GGA-PBEsol gives LaBiFe2O6 (R3, no. 146) a lattice parameter along the a axis of 5.474 Å and a unit-cell edge length c of 13.08 Å.

GGA-PBEsol gives ScInAl2O6 (P-3m1, no. 164) an electron band mass of 0.43 m_0.

PET-MAD-S 1.6 (machine-learned potential) predicts that AlGaP2 (P-4m2, no. 115) has a V/N of 20.4 A^3/atom.

SevenNet-0+D3(BJ) (machine-learned potential) predicts that Cu4InGa3O8 (P-3m1) has a Voigt–Reuss–Hill shear modulus of 35.54 GPa, a Young's modulus E in the Hill approximation of 98.41 GPa, a single-crystal elastic constant C11 of 175.3 GPa, a single-crystal elastic constant C12 of 84.35 GPa, a single-crystal elastic constant C13 of 108.7 GPa and a single-crystal elastic constant C33 of 446.7 GPa.

GGA-PBEsol predicts that In2SeS (Pmn21, no. 31) has a lowest zone-center optical phonon frequency (negative if imaginary) of 36.30 1/cm.

GGA-PBEsol gives a neutral Si antisite on the Ge site (site 7 of 7) in SiGe7 (P3m1, no. 156) (germanium-rich, 32 atoms/cell) an energy of formation of -0.16 eV.

DFT-LDA predicts that a neutral Te-on-Se antisite (next to 3 Mo) in WMoSe2Te2 (P3m1) (24-atom cell) has a calculated widest gap in the density of states around EF of 0.544 eV and a calculated electronic gap between occupied and empty levels of 0.544 eV.

PET-OMat-S (machine-learned potential) gives the (100) face of FePd2Ni4 (C2/m, no. 12) (12.7 Å thick film) a specific surface energy of 2.02 J m-2.

PET-OMAD-S (machine-learned potential) predicts that the (11-20) face of ζ-Nb4C3 (4.7 Å thick film) has a specific surface energy of 3.17 J m-2.

GFN1-xTB (tight binding) gives Zr2Se3S (P21) a K0 of 51 GPa.

PBE+D3(BJ) gives a freestanding sheet of V2CO2 (I-4m2, no. 119) (3 layers thick) a WF of 5.31 eV.

GGA-PBEsol gives the (010) face of Ta2O5 (tantalum(V) oxide) (Cmmm, no. 65) (19.5 Å thick film) a CBM depth below vacuum of 4.75 eV. As measured, Ta2O5 (phase not stated) has an electron affinity of 3.2 eV.

GGA-PBEsol gives rutile cobalt difluoride a V/N of 11.2 A^3/atom. As measured, it has a volume of 11.69 Å³/atom (diffraction).

HSE06+D3(BJ) predicts that Rb2SnO2 (P212121) has a calculated direct gap Eg,dir of 3.016 eV.

GGA-PBEsol predicts that the (110) surface of WNi4 (I4/m) (8.0 Å film) has a specific surface energy of 2.98 J m-2.

rev-vdW-DF2 gives a neutral Se antisite on the Te site in Pt2S2SeTe (P3m1, no. 156) (24-atom host supercell, chemical potentials taken from the elemental phases) an energy of formation of -0.16 eV.